DFT results

With HSE06@PBE, we obtain for SnGeSi2O8 in P1 a computed band gap Eg of 4.88 eV.
Calculations on Ga4Al3As7 in Cm ((100) plane strained biaxially by +1.2%) with HSE06@PBE yield a computed band gap Eg of 1.73 eV.
Calculations on Pb2Zr2N3I3 in Pmm2 with rev-vdW-DF2 yield a computed band gap Eg of 0.00 eV.
Calculations on Ba2SrO3 in P-3m1 (pressurized to 3 GPa) with GW (G0W0@PBE) yield a computed band gap Eg of 3.69 eV.
Calculations on Ge2Si in P3m1 ((0001) plane strained biaxially by +1.5%) with GGA-PBE yield a computed band gap Eg of 0.22 eV.
With r²SCAN, we obtain for MgZnCd2O4 in Cmc21 ((010) plane strained biaxially by -3.6%) a computed band gap Eg of 0.99 eV.
With AM05, we obtain for CdMgSSe in Pmm2 a computed band gap Eg of 1.64 eV.
Calculations on GeBi4Te7 in P-3m1 ((0001) plane strained biaxially by -1.5%) with LDA yield a computed band gap Eg of 0.47 eV. In the lab, unstrained GeBi4Te7 (P-3m1) shows a band gap of 0.22 eV (0 K, intrinsic conductivity against temperature).
Calculations on BaPbHfZrO6 in Pmmm (+2% uniaxial strain parallel to [010]) with HSE06@PBE yield a computed band gap Eg of 4.65 eV.
Calculations on SiC in P3m1 with rev-vdW-DF2 yield a computed band gap Eg of 0.00 eV. Measurements on SiC (phase not stated) find a band gap of 2.3 eV (298 K, one of two polymorphs).
Calculations on TaW2Mo2C5 in P3m1 with GGA-PBEsol yield a computed band gap Eg of 0.00 eV.
Calculations on cubic perovskite BaTiO3 (uniaxial strain ∥ [110]: +1.5%, transverse dimensions constant) with GGA-PBEsol yield a computed band gap Eg of 1.70 eV. When unstrained BaTiO3 (Pm-3m) is measured, the band gap is 3.41 eV (thermal gap from high-temperature equilibrium conductivity (above 600 C), conductivity minimum vs PO2).
Calculations on Na2AgAl3O6 in C2/m (C2/m-type order, 56% pairs of dissimilar atoms) with GGA-PBE yield a computed band gap Eg of 2.24 eV.
Calculations on W12Pt2AgAl in P2/m with LDA yield a computed band gap Eg of 0.00 eV.
With PBE+D3(BJ), we obtain for IrCuAs2I2 in P21/c (pressurized to 8 GPa) a computed band gap Eg of 0.00 eV.
With GGA-PBE, we obtain for Al5P2As3 in R3m a computed band gap Eg of 1.40 eV.
With GLLB-SC, we obtain for α-Si3N4 in P31c a computed band gap Eg of 7.17 eV. When it is measured, the optical gap is 5.6 eV (powder, diffuse reflectance edge).
Calculations on a 2D sheet of GeSe (uniaxially strained in-plane by -1.6%, normal to a shortest lattice vector) with GGA-PBE yield a computed band gap Eg of 2.18 eV.
Calculations on Cu2InAlO4 in P-6m2 with GGA-PBEsol yield a computed band gap Eg of 0.50 eV.
With RPBE, we obtain for Al2PAs in P3m1 (in the Ga2PAs lattice) a computed band gap Eg of 1.79 eV.
Calculations on InP in P63mc (pressurized to 10 GPa) with PBE0@PBE yield a computed band gap Eg of 2.84 eV. Experimentally, InP (P63mc) has a band gap of 1.42 eV (nanostructure, 300 K, photoluminescence).
With GGA-PBE, we obtain for AuAgMg2 in Fm-3m a computed band gap Eg of 0.00 eV.
With TPSS, we obtain for IrGe in Pnma (+1% biaxial strain in the (001) plane) a computed band gap Eg of 0.00 eV. In experiments on unstrained IrGe (B13, MnP type, Pnma), the band gap is 0 eV (a metal, no gap).
With LDA, we obtain for Ta3As5 in Pmmm (pressurized to 4 GPa) a computed band gap Eg of 0.00 eV.